{"formula": "cubic MgRhTe", "sg": "F-43m", "xc": "r²SCAN", "V/N [Å3/atom]": 20}
{"formula": "orthorhombic V2Te2O9", "sg": "Fdd2", "xc": "r²SCAN", "V/N [Å3/atom]": 13, "observed": "volume 13.21 Å³/atom (diffraction)"}
{"formula": "rhombohedral AlNb3(PO4)6", "sg": "R3", "xc": "r²SCAN", "V/N [Å3/atom]": 14}
{"formula": "Ca4BiAsN", "sg": "Cmcm", "xc": "r2SCAN+rVV10", "V/N [Å3/atom]": 25}
{"formula": "orthorhombic PdPt14Al", "sg": "Amm2", "xc": "r²SCAN", "V/N [Å3/atom]": 15}
{"formula": "monoclinic C18H14N2", "sg": "C2/c", "xc": "r2SCAN+rVV10", "V/N [Å3/atom]": 9}
{"formula": "SrNi2Ir3", "sg": "P6/mmm", "xc": "r²SCAN", "V/N [Å3/atom]": 16}
{"formula": "rhombohedral FeNi2Al4", "sg": "R-3m", "xc": "r²SCAN", "V/N [Å3/atom]": 13}
{"formula": "triclinic Dy2Cu(SO4)2(TeO3)2", "sg": "P-1", "xc": "r2SCAN+U", "V/N [Å3/atom]": 13, "observed": "volume 13.32 Å³/atom (100 K, diffraction)"}
{"formula": "triclinic Rb4(O2)3", "sg": "P1", "xc": "r²SCAN", "V/N [Å3/atom]": 20, "observed": "Rb4(O2)3 (I-43d): volume 20.03 Å³/atom (diffraction)"}
{"formula": "Cs3RbPu2Br9", "sg": "C2/m", "xc": "r2SCAN+U", "V/N [Å3/atom]": 45}
{"formula": "monoclinic Ca5Ag2Bi5", "sg": "C2/m", "xc": "r2SCAN+rVV10", "V/N [Å3/atom]": 29}